Calculations on a (11-20) film of Ca2AgAuAs2 (about 9 Å thick, with Hg for the outermost Ag) with PBEsol yield a mean distance to the closest neighbouring atom of 2.679 Å, a thickness d from the bottommost to the topmost atom of 7.686 Å and a substituent–host NN distance in the slab of 2.754 Å.
Calculations on Pd4BiAs3 (100) in Imm2 (d_slab = 9.7 Å) with HSE06 yield a computed VBM–CBM gap of 0.0 eV.
Calculations on Ca5PdAg4 (110) in P4/mmm (d_slab = 7.6 Å) with PET-OMAD-S (machine-learned potential) yield a surface energy γ of 0.6 J m-2.
Calculations on Sc4WRu5 (110) in P4/mmm (d_slab = 4.4 Å) with HISS yield an electron work function of 3.9 eV.
With SevenNet-l3i5 (machine-learned potential), we obtain for Ru3Ir2Ni (11-20) in P3m1 (d_slab = 6.7 Å) a surface energy γ of 2.3 J m-2.
Calculations on Fe2Co4CGe2 (101) in I4/mmm (d_slab = 16.5 Å) with r2SCAN yield a net spin moment of 0.9 Bohr magnetons per atom.
With DD-r²SCANH, we obtain for ZnO2 in Pa-3 a computed largest spacing between adjacent energy levels near the Fermi level of 5.786 eV and a computed HOMO-LUMO energy gap ΔE_HL of 5.786 eV. As measured, ZnO2 (Pa-3) has a band gap of 4.6 eV (nanostructure, optical absorption).
Calculations on the Bi_Sb defect in CdSbP in C2 (1 of 8 replaced) with PBEsol yield an energy of substitution of 0.2 eV.
Calculations on HfZr2NbZn8 in Cm with PBEsol yield a density of states N(E) averaged over approximately E_F ± 0.4 eV of 0.894 states/eV per atom.
With rVV10, we obtain for the neutral Vac_Cl defect in ReOCl4 in I4 (30-atom simulation cell) (remark: doubtful) a computed largest spacing between adjacent energy levels near the Fermi level of 0.587 eV.
Calculations on a (001)-oriented film of AuIn (approximately 13 Å thick, with Pd on the outermost In sites) with HISS+SOC yield an electron work function of 4.6 eV.
Calculations on the Re_Co defect in CsCl-type CoSi (1 of 16 replaced) with OFR2 yield a density of states N(E) averaged over approximately E_F ± 0.4 eV of 0.557 states/eV per atom, an electron spin polarization in an energy window around E_F of -43.72 %, a total magnetic moment per cell of 10.8 μB and a largest on-site spin moment of 0.833 μB.
Calculations on C substituting for P in Ta4CoP in I422 (1 in 4) with PBEsol yield an energy of substitution of 3.0 eV.
With AM05, we obtain for Mn2Au4Pd3 in C2/m (remark: not the ground state; doubtful: it includes the strain energy of another functional's geometry) an E_f of -0.1 eV/atom.
With HISS, we obtain for a (110) film of Sc2HfCu (about 9 Å thick (on the ordered crystal's own axes), with Ag for the outermost Cu) a density of states N(E) averaged over approximately E_F ± 0.2 eV of 0.841 states/eV per atom.
Calculations on Ta3O7F (010) in Cmmm (d_slab = 5.3 Å) with LDA yield a conduction band minimum below the vacuum level of 3.8 eV.
Calculations on TiNb (110) in I4/mmm (d_slab = 11.4 Å) with PBEsol yield an electron work function of 3.6 eV.
Calculations on β-NaFeO2-type ZnGeN2 (010) (d_slab = 9.6 Å) with SevenNet-l3i5+D3(BJ) (machine-learned potential) yield a surface energy γ of 2.1 J m-2.
With PBEsol, we obtain for the (110) surface of CoNi2B in Cmcm (10.3 Å film) a net spin moment of 0.4 Bohr magnetons per atom.
With PBEsol, we obtain for Zn2SeTe in Cm an isotropic aggregate V_S of 2.164 km s⁻¹ and a θ_D from elastic constants of 246.0 K.
Calculations on the neutral Vac_O defect (site 7 of 8) in SiO2 in P1 (24-atom simulation cell) with HISS yield a computed largest spacing between adjacent energy levels near the Fermi level of 7.107 eV and a computed HOMO-LUMO energy gap ΔE_HL of 7.107 eV. In the lab, undoped SiO2 (quartz, P3121) shows a band gap of 9.0 eV (approximate).
With PBEsol, we obtain for I substituting for Te in ZrOTe in P4/nmm (1 in 8) (remark: doubtful) a total magnetic moment per cell of 0.000 μB and a largest on-site spin moment of 0.000 μB.
With r2SCAN, we obtain for stannite Cu2HgSnTe4 an E_f of -0.2 eV/atom.
With LDA (VWN), we obtain for the N_C defect (next to 3 Hf and 1 Ta) in HfTaSi2C4 in P3m1 (dopant: N, 25%) a density of states N(E) averaged over approximately E_F ± 0.4 eV of 0.262 states/eV per atom.